In experiments on BaSbO3 (breathing-distorted cubic perovskite, Fm-3m), the smallest direct gap is 2.54 eV (powder, 300 K, diffuse reflectance spectroscopy). PBEsol+D3 gives BaSbO₃ (space group C2/m) a calculated energy gap of 0.72 eV.

r2SCAN predicts that Mn₂Ru₅RhGa₄ (space group Cm) (remark: not the ground state) has a magnetic moment per atom of 0.48 μB/atom.

PBEsol gives Ta₂W₅ (space group C2/m) ((001) plane strained biaxially by +3%) a mean density of states in a window of roughly ±0.2 eV centred on EF of 0.428 states/eV per atom, an energy difference ΔE with respect to the unstrained lattice of 41.74 meV atom⁻¹ and an average of the two in-plane principal stresses (tension taken as positive) of 13.31 GPa.

When Bi2SeO5 (Aem2) is measured, the volume is 15.91 Å³/atom (293 K, diffraction). MACE-MPA-0+D3(BJ) (machine-learned potential) predicts that alpha-Bi₂SeO₅ has a mean atomic volume of 16.1 Å3/atom.

r2SCAN predicts that MnAl₆Ga₂ (space group P6̄2m) has an enthalpy of formation of -0.01 eV atom⁻¹.

PBEsol gives Nd₂Co₂Al (space group Immm) (remark: doubtful) an a-axis length of 4.124 Å, a b of 5.416 Å, a lattice constant c of 8.066 Å, a mass density of 7.987 g/cm3, a ⟨dNN⟩ of 2.611 Å and a smallest first-neighbour distance of cobalt of 2.483 Å.

rev-vdW-DF2 predicts that monoclinic VTe₂ (under +3.6% shear between [100] and [010]) has a mean density of states in a window of roughly ±0.2 eV centred on EF of 0.573 states/eV per atom, an energy difference ΔE with respect to the unstrained lattice of 3.434 meV atom⁻¹ and a shear component of the stress tensor of 1.250 GPa.

r2SCAN+SOC gives TiPt₃Au₂ (space group Cmmm) a mean density of states in a window of roughly ±0.2 eV centred on EF of 0.487 states/eV per atom.

rev-vdW-DF2 predicts that Sb₃Ga₃N₅As (space group P3m1) has a mean density of states in a window of roughly ±0.4 eV centred on EF of 0.255 states/eV per atom.

r2SCAN gives MoMn₂AlB₄ (space group Pmmm) a calculated energy gap of 0.00 eV.

r2SCAN gives Ru₄Co₃ (space group I4/mmm) a mass density of 10.95 g/cm3, a ⟨dNN⟩ of 2.532 Å, an a-axis length of 2.708 Å, a lattice constant c of 24.04 Å and an average distance from the Co site to its 12 nearest neighbors of 2.584 Å.

r2SCAN predicts that LiLuNiGe (space group F4̄3m) has a calculated minimum direct band gap of 1.119 eV.

PBEsol gives LiAuBr₂ (space group R3̄m) a hole effective mass mh* harmonically averaged over directions of 1.180 m0.

r2SCAN+D3(BJ)-ATM+SOC predicts that Ta₂W₄C₃N₃ (space group P3m1) has an enthalpy of formation of -0.48 eV atom⁻¹.

MACE-MPA-0 (machine-learned potential) gives MoIr₃Ni₂ (space group C2/m) a lowest optical-branch frequency at the BZ center (negative for an imaginary mode) of 86.90 cm⁻¹.

LDA predicts that CsTlSnF₆ (space group P312) has a calculated energy gap of 4.73 eV.

GAM predicts that KInS₂ (space group Pna2₁) ((100) plane strained biaxially by +2%) has a calculated minimum direct band gap of 2.203 eV.

MACE-MPA-0 (machine-learned potential) gives MoMnRuZn (space group F4̄3m) a lowest optical-branch frequency at the BZ center (negative for an imaginary mode) of 143.9 cm⁻¹.

rVV10 predicts that XeF₄ (space group I4/m) (under +1.5% shear between [001] and [110]) has an energy difference ΔE with respect to the unstrained lattice of 0.057 meV atom⁻¹ and a shear component of the stress tensor of 0.078 GPa.

GW (G0W0@r2SCAN) gives Zr₄Pt₄SnGeSi₂ (space group Pm) ([001] axis strained uniaxially by +1.2%) a calculated minimum direct band gap of 1.540 eV.

r2SCAN gives chalcopyrite ZnSnSb₂ ([100] axis strained uniaxially by +1.5%) a mean atomic volume of 31.7 Å3/atom.

BEEF-vdW predicts that Mg₂ZnHgSe₄ (space group Cm) (uniaxially strained by +2% along [100], zero transverse strain) has a calculated energy gap of 0.90 eV.

r2SCAN predicts that GaAl₃P₃Bi (space group R3m) has a mean atomic volume of 23.0 Å3/atom.

r2SCAN predicts that In₃B₂As₅ (space group Imm2) has a mean atomic volume of 21.7 Å3/atom.